DFT results

Ti₂PtPdSi₂ (Pmn2₁) (+1% biaxial strain in the (100) plane) was studied in r²SCAN, where its volume per atom equals 14.9 Å^3/atom.
Within r²SCAN, NaGaS2 (I4/mcm) is found to have a volume per atom of 20.2 Å^3/atom.
CoNi₂Si₆ (P3̄m1) was studied in PET-OMat-S (machine-learned potential), where its volume per atom equals 13.1 Å^3/atom.
HfTi₂Mo₃N₆ (P3m1) was studied in PBE, where its volume per atom equals 10.2 Å^3/atom.
Within PBE, LiTaO₃ (Cmcm) is found to have a volume per atom of 14.4 Å^3/atom. Experiment gives LiTaO3 (R3c) a volume of 10.56 Å³/atom (diffraction).
Within PBEsol, HfWCN (P3m1) is found to have a volume per atom of 11.1 Å^3/atom.
Within PBE, ZnO (P4₂/mmc) is found to have a volume per atom of 12.4 Å^3/atom. When ZnO (P63mc) is measured, the volume is 11.90 Å³/atom (293 K, diffraction).
K₂PtSeS (Pmmm) (-0.8% biaxial strain in the (001) plane) was studied in LDA, where its volume per atom equals 23.6 Å^3/atom.